DFT results

According to PET-MAD-S 1.6 (machine-learned potential), cubic CaMgS2 (No. 227) has a transverse speed of sound in a polycrystal of 4.131 km/s and an elastic Debye temperature of 499.9 K.
At the BLYP level, B20 RuGe (P213) shows a formation energy of -0.08 eV/atom.
According to optB86b-vdW, tetragonal BiNbO6Sn2 (No. 123) has a density of states within about 0.2 eV of the Fermi level of 0.237 states/eV per atom.
At the PBE+U level, RbCr3NbO9 (Pmn21) shows a largest spin moment on one atom of 2.440 μB.
At the r2SCAN meta-GGA level, monoclinic Co3O6PdPt2 (No. 12) (P = 4 GPa) shows a lattice constant a of 4.865 Å, a lattice constant b of 8.427 Å, a lattice constant c of 6.136 Å, a density of 10.53 g/cm³, a mean distance to the nearest neighbour of 1.913 Å and a shortest distance from Co to its first shell of neighbours of 1.885 Å.
According to r2SCAN meta-GGA, rhombohedral Mo6S8Sb (No. 148) (under biaxial strain of +3% in the (0001) plane) has a strain normal to the (0001) plane of -1.285 %.
According to WC, Zn2AsI (R3m) has a formation energy of -0.29 eV/atom.
According to DFT (PBE), orthorhombic IrMoPtW (No. 25) has a volume of 15.2 Å³/atom.
According to DFT (PBE), purple plague (Al2Au) has a lowest optical phonon at the zone centre (negative if imaginary) of 220.0 cm⁻¹.
At the MACE-MPA-0 (machine-learned potential) level, cubic O6PbSrTi2 (No. 225) (under biaxial strain of -1% in the (001) plane) shows an energy relative to the unstrained cell of 2.558 meV/atom and a mean in-plane stress, positive in tension of -3.359 GPa.
According to GLLB-SC, monoclinic SSeSn (No. 8) (under biaxial strain of +1.2% in the (100) plane) has a theoretical band gap of 1.28 eV. In the lab, SSeSn (alloy, P-3m1) shows a band gap of 1.59 eV (nanostructure, diffuse reflectance).
At the PBE+D4 level, CaCdBr4 (P2/m) shows a hole mass (harmonic mean over directions) of 1.012 m_e, a shear modulus (Hill average) of 8.75 GPa, a Young's modulus (Hill average) of 22.48 GPa and a Poisson's ratio (Hill average) of 0.285.
At the AM05 level, TiSiC2 (P63mc) shows an electron effective mass of 0.68 m_e.
At the GFN1-xTB (tight binding) level, beta-N4Si3 (No. 176) (-1% uniaxial strain parallel to [1-100]) shows a hole mass (harmonic mean over directions) of 1.656 m_e, an energy relative to the unstrained cell of 0.812 meV/atom and a uniaxial stress, positive in tension of -2.284 GPa.
According to DFT (PBEsol), orthorhombic GaNi2Sb (No. 31) (under biaxial strain of +1.2% in the (001) plane) has a longest distance from Sb to its first shell of neighbours of 2.617 Å and a strain normal to the (001) plane of -1.889 %.
According to DFT (PBEsol), 3C-SiC (F-43m) (-1.5% biaxial strain in the (110) plane) has an energy relative to the unstrained cell of 8.413 meV/atom and a mean in-plane stress, positive in tension of -8.793 GPa.
According to DFT (PBEsol), tetragonal GeO6PbTi2 (No. 123) (P = 5 GPa) has a change in volume of -2.428 %.
According to MACE-MPA-0 (machine-learned potential), 4H-ZnS (P63mc) (started as P63mc) has a volume of 20.2 Å³/atom. As measured, ZnS (P63mc) has a volume of 19.81 Å³/atom (4-layer polytype, diffraction).
According to WC, trigonal GeIr2Ni2Si (No. 156) has a density of states within about 0.2 eV of the Fermi level of 0.639 states/eV per atom.
At the GW (G₀W₀@PBE) level, zinc-blende AlP (No. 216) (-3% biaxial (110) strain at constant perpendicular cell length) shows a theoretical band gap of 2.02 eV. When unstrained AlP (zincblende, F-43m) is measured, the band gap is 2.45 eV (298 K, indirect).
According to PW91, rhombohedral O3SrZr (No. 160) (remark: doubtful: it includes the strain energy of another functional's geometry) has an energy relative to the Pm-3m structure of -3.92 meV/atom.
At the DFT (PBEsol) level, CuPt-ordered AsGa2Sb (under biaxial strain of +1.6% in the (11-20) plane) shows a strain normal to the (11-20) plane of -0.893 %.
According to DFT (PBE), orthorhombic Cd2Mg2SeTe3 (No. 38) has a bulk modulus of 36 GPa.
According to DFT (PBEsol), a sheet of Hf2TiS5Se has a hole mass (harmonic mean over directions) of 0.209 m_e.